Simulation summary

Calculations on Ca8TiSn15O40 (Cm) with HSE06 hybrid DFT yield a calculated electronic band gap of 3.5 eV. Calculations on Ba1 Ga1 N1 (Cmcm) with r²SCANh yield a calculated electronic band gap of 0.0 eV. With DD-r²SCANH with spin-orbit coupling, we obtain for lanthanum dioxide carbonate (La2O2(CO3)) (C2/c) a calculated electronic band gap of 6.7 eV. Calculations on Bi2 O5 S1 (P1) with G0W0 with spin-orbit coupling yield a calculated electronic band gap of 3.2 eV. With HSE06 hybrid DFT, we obtain for Al1 Ga1 O3 (Pna21) a calculated electronic band gap of 5.5 eV. In the lab, Al1 Ga1 O3 (alloy, R-3c) shows a band gap of 6.45 eV (film, XPS energy-loss onset). With HSE06 hybrid DFT, we obtain for rhombohedral dibismuth tritelluride a calculated electronic band gap of 0.8 eV. Experiment gives it a band gap of 0.13 eV (tetradymite-type, 300 K). Calculations on Ca3ZnAl4O10 (Pca21) with G0W0 with spin-orbit coupling yield a calculated electronic band gap of 6.5 eV. With HSE06 hybrid DFT, we obtain for Li1 Nd2 O6 Ru1 (P21/c) (remark: 4f levels left out) a calculated electronic band gap of 2.5 eV. Calculations on Ge1 Li1 Sb1 Se3 (P3m1) with DD-RSH-CAM with spin-orbit coupling yield a calculated electronic band gap of 0.8 eV. Calculations on Mg8Hg3SnS12 (P1) with r²SCANh yield a calculated electronic band gap of 1.8 eV. With r²SCANh, we obtain for Ge1 Nb2 O24 P6 Sn1 (R3) a calculated electronic band gap of 4.7 eV. Calculations on terbium orthoarsenate (TbAsO4) (I41/amd) with r²SCAN+rVV10 (remark: 4f levels left out) yield a calculated electronic band gap of 4.8 eV.